Task: estimate the DFT (r2SCAN) result for a (10-10) slab of α-uranium trioxide in P-3m1 (d_slab = 16.3 Å).
Answer: calculated bandgap 1.91 eV
In experiments on UO3 (P-3m1), the band gap is 2.26 eV (film, UV-vis spectroscopy).

Q: What does DFT-LDA give for SnPb5S3Se3 in Cm (remark: doubtful: it includes the strain energy of another functional's geometry)?
A: The formation enthalpy is -0.53 eV atom⁻¹.

Task: estimate the DFT (PBEsol) result for rutile-type iridium oxide.
Answer: mean atomic volume 10.6 Å^3/atom
Experiment gives it a volume of 10.68 Å³/atom (diffraction).

Q: What does SCAN+rVV10 give for a neutral vacancy on the indium sublattice (site 1 of 2) in Al3 Ga3 In2 Sb8 in P1 (32-atom supercell, referenced to the pure elements) (remark: doubtful: it includes the strain energy of another functional's geometry)?
A: The defect formation enthalpy ΔHf is 2.45 eV.

Q: What does DFT (r2SCAN) give for a hafnium dopant on a tantalum site in Mg1 Ru2 Ta1 in Fm-3m (12.5% Hf substitution)?
A: The electronic density of states near the Fermi level (within about 0.4 eV) is 0.722 states/eV per atom.

Task: estimate the DFT (r2SCAN) result for a (11-20) slab of Cd1 In1 P1 S1 in R3m (d_slab = 4.1 Å).
Answer: calculated bandgap 2.39 eV

Task: estimate the DFT (PBEsol) result for a (001) film of RhPt3In (about 8 Å thick ({110} on the underlying tetragonal axes), with Ga for the outermost In).
Answer: WF 5.29 eV

Task: estimate the DFT (PBEsol) result for a (100) slab of Co1 Ga1 Ge1 in P4/nmm (d_slab = 11.8 Å).
Answer: surface formation energy 1.28 J/m²

Q: What does r2SCAN-L give for Ir substituting for Sn in alpha-PbO2-type SnO2 in Pbcn (1 in 8)?
A: The total magnetic moment per cell is 1 Bohr magnetons and the largest local spin magnetic moment μ_spin is 0.634 Bohr magnetons.

Task: estimate the DFT (r2SCAN) result for an antimony dopant on a tellurium site in In2 Ni1 Te4 in I-4 (substitution level 1/20) (remark: doubtful: the cells may be in different spin or electronic states, so their differences needn't come from the stated change).
Answer: average distance from the dopant site to its nearest neighbor 2.453 Å

Task: estimate the DFT (r2SCAN) result for a (110) slab of platinum digermanide in Fm-3m (d_slab = 10.6 Å).
Answer: mean nearest-neighbour distance 2.552 Å, z_max − z_min of the slab's atomic positions 8.641 Å and shortest interatomic distance 2.469 Å

Q: What does DFT (PBEsol) give for a (111) slab of L12 AgCu3 in Pm-3m (d_slab = 6.4 Å)?
A: The WF is 4.88 eV.

Task: estimate the DFT (PBEsol) result for a selenium dopant on an iodine site in Bi1 I1 O2 Ra1 in Cmcm (substitution level 1/8).
Answer: substitution energy 2.43 eV

Task: estimate the SOGGA result for LiFeTi2O6 in R3 (remark: not the ground state).
Answer: largest local spin magnetic moment μ_spin 3.939 Bohr magnetons

Q: What does DFT (r2SCAN) give for Ga5Al2N7 in Imm2?
A: The formation enthalpy is -0.92 eV atom⁻¹.

Task: estimate the DFT (r2SCAN) result for a neutral vacancy on the ruthenium sublattice (site 4 of 4) in Al5 Ru8 Ti3 in I4mm (cell size N_atoms = 32).
Answer: electronic density of states near the Fermi level (within about 0.4 eV) 0.575 states/eV per atom

Task: estimate the vdW-DF-C09 result for a neutral vacancy on the fluorine sublattice (site 3 of 3) in a sheet of F8 Hf1 Sn2 (33-atom supercell, referenced to the pure elements) (remark: doubtful: it includes the strain energy of another functional's geometry).
Answer: defect formation enthalpy ΔHf 4.99 eV

Task: estimate the PET-OMat-S (machine-learned potential) result for C40 titanium disilicide in P6222.
Answer: mean atomic volume 14.2 Å^3/atom
Measurements on TiSi2 (Fddd) find a volume of 14.14 Å³/atom (diffraction).

Q: What does DFT (r2SCAN) give for the (110) surface of RuIr3 in P4/mmm (5.7 Å film)?
A: The mean nearest-neighbour distance is 2.627 Å, the z_max − z_min of the slab's atomic positions is 3.669 Å and the shortest interatomic distance is 2.600 Å.

Q: What does DFT (r2SCAN) give for a neutral vacancy on the hydrogen sublattice (site 2 of 2) in H5 Ni1 Sr2 in I4mm (cell size N_atoms = 32)?
A: The spin polarization near EF is 22.30 %, the total magnetic moment per cell is 2.972 Bohr magnetons and the largest local spin magnetic moment μ_spin is 0.708 Bohr magnetons.

Task: estimate the DFT (r2SCAN) result for a (111) slab of In2 Rh1 in Fm-3m (d_slab = 10.9 Å).
Answer: WF 4.11 eV

Task: estimate the DFT (PBEsol) result for Hf1 Ni2 Te3 in C2/m.
Answer: electronic density of states near the Fermi level (within about 0.4 eV) 0.774 states/eV per atom

Task: estimate the hybrid DFT (HSE06) result for Mo2Ru3Si3Ge2 in P2/m.
Answer: electronic density of states near the Fermi level (within about 0.4 eV) 0.491 states/eV per atom

Q: What does WC give for Ti8V3CrIr4 in Pm-3m?
A: The magnetization M is 0.29 μB/atom.

Task: estimate the DFT (PBEsol) result for a (110) slab of Al4 Ru5 Ti1 in P4/mmm (d_slab = 4.2 Å).
Answer: electronic density of states near the Fermi level (within about 0.2 eV) 1.540 states/eV per atom

Task: estimate the vdW-DF-cx result for a (11-20) slab of Al3 Co1 Cu2 in P3m1 (d_slab = 5.4 Å).
Answer: WF 4.20 eV

Q: What does DFT (r2SCAN) give for the (11-20) surface of KIBr2 in R-3m (7.9 Å film)?
A: The valence band maximum below the vacuum level is 5.94 eV.

Q: What does r2SCAN+SOC give for a (11-20) slab of C4 V3 Zr1 in R-3m (d_slab = 6.0 Å) (remark: doubtful: it includes the strain energy of another functional's geometry)?
A: The surface formation energy is 2.88 J/m².

Task: estimate the hybrid DFT (HSE06) result for cuprous oxide in Pn-3m.
Answer: calculated largest energy gap near the Fermi level 2.034 eV and calculated E_gap (HOMO-LUMO) 2.034 eV
In experiments on it, the band gap is 2.2 eV (0 K).

Q: What does DFT (r2SCAN) give for a neutral rhodium-on-magnesium antisite defect (site 1 of 2) in Fe1 Ge1 Mg2 Rh4 in P4/mmm (cell size N_atoms = 32)?
A: The electronic density of states near the Fermi level (within about 0.4 eV) is 0.330 states/eV per atom, the spin polarization near EF is -6.37 %, the total magnetic moment per cell is 18.07 Bohr magnetons and the largest local spin magnetic moment μ_spin is 3.560 Bohr magnetons.

Q: What does DFT (r2SCAN) give for a tantalum dopant on a titanium site in Al1 Co3 Ti2 in Cmmm (substitution level 1/8)?
A: The a-axis length is 4.160 Å, the length of lattice vector b is 12.48 Å, the lattice constant c is 2.968 Å, the average distance from the dopant site to its 8 nearest neighbors is 2.555 Å and the per-atom volume change ΔV/V0 is 1.161 %.

Task: estimate the r2SCAN+SOC result for a (010) slab of Bi1 Rh1 Sr1 in P21/m (d_slab = 9.0 Å).
Answer: electronic density of states near the Fermi level (within about 0.2 eV) 0.584 states/eV per atom